Computed values

At the PBEsol level, ordered Ga0.25In0.75As [#31] shows a lowest optical phonon frequency at Γ (imaginary shown as negative) of 39.48 cm^-1.

According to HSE06, Ag3 Cu2 La1 [#191] has a lowest optical phonon frequency at Γ (imaginary shown as negative) of 44.35 cm^-1.

According to r2SCAN0, Rb2SiF2Cl4 [C2/m] has a theoretical Eg^dir of 7.124 eV.

At the PBEsol level, Ca1 Ga1 La2 [#99] shows a ΔEf of -0.22 eV/atom.

According to PET-MAD-S 1.6 (machine-learned potential), Au4 P2 Sr1 [#166] has a cell volume per atom of 20.1 Å^3/atom.

According to PET-OMAD-S (machine-learned potential), B1 Ga1 N2 [#115] has a maximum phonon frequency at Γ (simulation cell) of 923.9 cm^-1.

According to HSE06, wolframite-type InVO4 [P2/c] has a theoretical Eg^dir of 3.045 eV.

At the MACE-MPA-0+D3(BJ) (machine-learned potential) level, defect zinc-blende Si3P4 ((110) biaxial strain, ε = +0.75%) shows a cell volume per atom of 18.3 Å^3/atom.

At the PET-OMat-S (machine-learned potential) level, Co2 Fe1 Ga1 [#225] (+2.4% biaxial (001) strain at constant perpendicular cell length) shows a lowest optical phonon frequency at Γ (imaginary shown as negative) of 183.4 cm^-1.

At the PBEsol level, LiCd2GaTe4 [I-42m] (at 1.5 GPa) shows a lowest optical phonon frequency at Γ (imaginary shown as negative) of 34.57 cm^-1, a mean clamped-ion dielectric constant of 8.094 and a n_avg (long-wavelength limit, mean over directions) of 2.845.

According to HSE06, Al4 N1 P1 Sb2 [#115] has a single-crystal elastic constant C44 of 49.83 GPa, a Voigt-Reuss-Hill Poisson ratio ν_VRH of 0.272, a polycrystalline longitudinal sound velocity of 5.880 km s⁻¹, a S-wave velocity of the polycrystalline material of 3.290 km s⁻¹ and a θD^el of 396.3 K.

At the mBEEF level, BeCdZn2Te4 [Cm] shows a theoretical bandgap energy of 1.80 eV.

According to PBEsol, In2 Ni3 Se2 [#166] (at p = 4 GPa) (remark: without LO-TO splitting) has an ω_max(Γ) of 352 cm^-1.

At the HSE06+BSE level, CdGeTeO6 [P312] shows a refractive index at λ = 589 nm from the Bethe–Salpeter equation of 1.997.

At the PBEsol level, Cr1 Mo2 Ta3 [#123] shows a ΔEf of -0.12 eV/atom.

According to HISS, As3 S1 Sc4 [#65] has a lowest optical phonon frequency at Γ (imaginary shown as negative) of 116.5 cm^-1.

At the SCAN+rVV10 level, Al2 As2 Ga3 Sb3 [#160] shows a theoretical bandgap energy of 0.44 eV.

At the r2SCAN level, In1 Na1 S1 Te1 [#9] shows a ΔEf of -0.91 eV/atom.

According to SevenNet-l3i5 (machine-learned potential), CrPd2Ni3P3 [Amm2] has a ΔEf of -0.50 eV/atom.

At the PBEsol level, Au2 Cd1 Se2 Si1 Te2 [#42] (remark: without LO-TO splitting) shows an ω_max(Γ) of 349 cm^-1.

According to PBEsol, Sr2MgS3 [P-3m1] has a ΔEf of -1.92 eV/atom.

At the PBEsol level, ordered Zr2Se0.5S0.5 [#12] shows a theoretical bandgap energy of 0.00 eV.

According to PET-OMat-S (machine-learned potential), Cu3Au-type CrPt3 ((001) biaxial strain, ε = -1.5%) has a cell volume per atom of 14.7 Å^3/atom. When unstrained CrPt3 (Pm-3m) is measured, the volume is 14.52 Å³/atom (diffraction).

According to LDA, YSbO3 [R3m] (at 1.5 GPa) (remark: without LO-TO splitting) has an ω_max(Γ) of 682 cm^-1.